DFT results

| Crystal | Space group | Case | experimental value | Functional | Remark | Result |
|---|---|---|---|---|---|---|
| CrCu2Pt9 | P4/mmm, tetragonal | - | - | MACE-MPA-0 (machine-learned potential) | - | c44 108.8 GPa; Poisson's ratio (Hill) 0.335; aggregate compressional wave velocity V_P 4.303 km/s; shear sound speed (polycrystalline) 2.146 km/s; Θ_D (elastic) 291.9 K |
| AlCoFe | P6_3/mmc, hexagonal | - | - | MACE-MPA-0 (machine-learned potential) | - | c44 17.89 GPa; Poisson's ratio (Hill) 0.366 |
| GaMnIr2 | P4/mmm | - | - | MACE-MPA-0 (machine-learned potential) | - | c44 133.1 GPa; Poisson's ratio (Hill) 0.367; aggregate compressional wave velocity V_P 4.732 km/s; shear sound speed (polycrystalline) 2.171 km/s; Θ_D (elastic) 301.3 K |
| Ni6IrCo | P4/mmm | - | - | MACE-MPA-0 (machine-learned potential) | - | c44 137.6 GPa; Poisson's ratio (Hill) 0.306; aggregate compressional wave velocity V_P 5.868 km/s; shear sound speed (polycrystalline) 3.104 km/s; Θ_D (elastic) 457.9 K |
| Co3Zn4 | R-3m, rhombohedral | lattice fixed to that of Ir3Zn4 | - | DFT-r2SCAN | doubtful: a control may not isolate what it is meant to, or may not be quite as described | c44 -0.30 GPa; largest local magnetic moment (spin contribution) 1.806 μ_B |
| Ba4LiMg3 | P4/mmm, tetragonal | - | - | PET-OMAD-S (machine-learned potential) | - | c44 12.55 GPa; Poisson's ratio (Hill) 0.243 |
| AlAu6Co | P4/mmm, tetragonal | - | - | PET-OMat-S (machine-learned potential) | not the ground state | c44 27.62 GPa; highest Gamma-point phonon wavenumber of the calculated cell 169.5 cm⁻¹; Poisson's ratio (Hill) 0.434; aggregate compressional wave velocity V_P 3.151 km/s; shear sound speed (polycrystalline) 1.079 km/s; Θ_D (elastic) 142.4 K |
| EuB6 | Pm-3m | - | C44 = 60 GPa (single crystal, 200 K, ultrasonic), Debye temperature = 735 K | DFT-PBEsol | - | c44 61.67 GPa; largest local magnetic moment (spin contribution) 6.469 μ_B; Poisson's ratio (Hill) 0.229; aggregate compressional wave velocity V_P 7.672 km/s; shear sound speed (polycrystalline) 4.550 km/s; Θ_D (elastic) 695.6 K |
| Ag6AlMg8Sn | I4/mmm, tetragonal | - | - | PET-OMAD-S (machine-learned potential) | doubtful: it relaxed to a cell whose proportions differ from the given one's by over 8% | c44 32.20 GPa; Poisson's ratio (Hill) 0.360; aggregate compressional wave velocity V_P 3.952 km/s; shear sound speed (polycrystalline) 1.849 km/s; Θ_D (elastic) 234.2 K |
| Ca4TaNbO9 | P3c1 | - | - | MACE-MPA-0 (machine-learned potential) | - | c44 40.27 GPa; Poisson's ratio (Hill) 0.309; aggregate compressional wave velocity V_P 6.139 km/s; shear sound speed (polycrystalline) 3.225 km/s; Θ_D (elastic) 446.1 K |
| ordered Cd0.5Hg0.5S0.5Te0.5 | P3m1, trigonal | - | - | PET-MAD-S 1.6 (machine-learned potential) | - | c44 10.45 GPa; Poisson's ratio (Hill) 0.372; aggregate compressional wave velocity V_P 3.131 km/s; shear sound speed (polycrystalline) 1.415 km/s; Θ_D (elastic) 152.4 K |
| FeIn3 | P42/mnm | - | - | PET-OMat-S (machine-learned potential) | - | c44 52.83 GPa; Poisson's ratio (Hill) 0.278; aggregate compressional wave velocity V_P 4.065 km/s; shear sound speed (polycrystalline) 2.255 km/s; Θ_D (elastic) 270.1 K |
| BaO3Zr | R-3, rhombohedral | lattice fixed to that of SrZrO3 | unstrained BaO3Zr (Pm-3m): Poisson's ratio = 0.237 (polycrystal, 96% dense, 298 K), Debye temperature = 544 K (from elastic constants, ultrasonic pulse echo) | DFT-PBEsol | - | c44 41.92 GPa; Poisson's ratio (Hill) 0.336; aggregate compressional wave velocity V_P 5.498 km/s; shear sound speed (polycrystalline) 2.731 km/s; Θ_D (elastic) 372.4 K |
| HgO4W | I4_1/a, tetragonal | - | - | DFT-r2SCAN | doubtful: the cell is unstable against strain in DFT | c44 4.02 GPa; Poisson's ratio (Hill) 0.449 |
| NbPd12Sb2Zr | I4/mmm, tetragonal | - | - | PET-OMat-S (machine-learned potential) | - | c44 65.94 GPa; Poisson's ratio (Hill) 0.352; aggregate compressional wave velocity V_P 4.487 km/s; shear sound speed (polycrystalline) 2.145 km/s; Θ_D (elastic) 282.9 K |
| NbMn8Co3 | P3m1 | - | - | DFT-r2SCAN | doubtful | c44 57.36 GPa; largest local magnetic moment (spin contribution) 3.309 μ_B |
| CdPSSc | R3m, rhombohedral | - | - | PET-OMAD-S (machine-learned potential) | - | c44 6.79 GPa; Poisson's ratio (Hill) 0.428; aggregate compressional wave velocity V_P 4.591 km/s; shear sound speed (polycrystalline) 1.631 km/s; Θ_D (elastic) 188.9 K |
| Fe2Ni3PtV2 | I4mm, tetragonal | lattice fixed to that of Mn2Fe2PtNi3 | - | PET-OMat-S (machine-learned potential) | - | c44 119.7 GPa; Poisson's ratio (Hill) 0.327; aggregate compressional wave velocity V_P 5.395 km/s; shear sound speed (polycrystalline) 2.736 km/s; Θ_D (elastic) 394.2 K |
| Ga2Mn2Y | P4/nmm, tetragonal | - | - | SevenNet-0 (machine-learned potential) | - | c44 16.25 GPa; Poisson's ratio (Hill) 0.389; aggregate compressional wave velocity V_P 3.169 km/s; shear sound speed (polycrystalline) 1.352 km/s; Θ_D (elastic) 174.1 K |
| ScPt2Cd | P4/mmm | on the lattice of ScPt2Zn | - | MACE-MPA-0 (machine-learned potential) | - | c44 95.58 GPa; Poisson's ratio (Hill) 0.385 |
| Al2GaZr | P4/mmm, tetragonal | - | - | MACE-MPA-0 (machine-learned potential) | - | c44 64.87 GPa; Poisson's ratio (Hill) 0.273; aggregate compressional wave velocity V_P 5.924 km/s; shear sound speed (polycrystalline) 3.311 km/s; Θ_D (elastic) 427.0 K |
| AlCoCuTi | F-43m, cubic | - | - | DFT-PBEsol | - | c44 102.1 GPa; Poisson's ratio (Hill) 0.324; aggregate compressional wave velocity V_P 6.380 km/s; shear sound speed (polycrystalline) 3.252 km/s; Θ_D (elastic) 466.7 K |
| BiGaPt2Zr2 | I-42d, tetragonal | - | - | PET-OMAD-S (machine-learned potential) | - | c44 65.90 GPa; Poisson's ratio (Hill) 0.309; aggregate compressional wave velocity V_P 4.357 km/s; shear sound speed (polycrystalline) 2.293 km/s; Θ_D (elastic) 277.0 K |
| Ti4W5 | P-3m1 | - | - | EAM (force field) | - | c44 87.92 GPa; Poisson's ratio (Hill) 0.303; aggregate compressional wave velocity V_P 5.370 km/s; shear sound speed (polycrystalline) 2.856 km/s; Θ_D (elastic) 372.5 K |
| MgSe4Te2Zn5 | P31m, trigonal | - | - | SevenNet-l3i5 (machine-learned potential) | - | c44 14.94 GPa; Poisson's ratio (Hill) 0.338; aggregate compressional wave velocity V_P 3.890 km/s; shear sound speed (polycrystalline) 1.922 km/s; Θ_D (elastic) 216.2 K |
| Mo5NbW4 | P4/mmm, tetragonal | - | - | MACE-MPA-0 (machine-learned potential) | - | c44 104.9 GPa; Poisson's ratio (Hill) 0.325; aggregate compressional wave velocity V_P 6.069 km/s; shear sound speed (polycrystalline) 3.087 km/s; Θ_D (elastic) 408.2 K |
| AgAu3Co3 | I4mm, tetragonal | - | - | PET-OMat-S (machine-learned potential) | - | c44 43.54 GPa; Poisson's ratio (Hill) 0.420; aggregate compressional wave velocity V_P 3.473 km/s; shear sound speed (polycrystalline) 1.291 km/s; Θ_D (elastic) 176.9 K |
| Al2BCMn6 | R-3m, rhombohedral | - | - | PET-OMat-S (machine-learned potential) | - | c44 115.0 GPa; Poisson's ratio (Hill) 0.258; aggregate compressional wave velocity V_P 6.914 km/s; shear sound speed (polycrystalline) 3.948 km/s; Θ_D (elastic) 581.4 K |
| Cd7Se5Te2 | R3m, rhombohedral | - | - | Stillinger-Weber (force field) | - | c44 24.87 GPa; Poisson's ratio (Hill) 0.272; aggregate compressional wave velocity V_P 3.813 km/s; shear sound speed (polycrystalline) 2.134 km/s; Θ_D (elastic) 229.1 K |
| Li3PdGa3Sn2 | P-62m | - | - | PET-MAD-S 1.6 (machine-learned potential) | - | c44 40.05 GPa; Poisson's ratio (Hill) 0.276; aggregate compressional wave velocity V_P 3.818 km/s; shear sound speed (polycrystalline) 2.125 km/s; Θ_D (elastic) 269.5 K |
| CrPd6Rh | P4/mmm, tetragonal | - | - | MACE-MPA-0 (machine-learned potential) | - | c44 93.53 GPa; Poisson's ratio (Hill) 0.314; aggregate compressional wave velocity V_P 4.714 km/s; shear sound speed (polycrystalline) 2.456 km/s; Θ_D (elastic) 330.9 K |
| As2PtSrZn | I-4m2, tetragonal | - | - | PET-MAD-S 1.6 (machine-learned potential) | - | c44 7.14 GPa; Poisson's ratio (Hill) 0.401; aggregate compressional wave velocity V_P 3.067 km/s; shear sound speed (polycrystalline) 1.249 km/s; Θ_D (elastic) 153.1 K |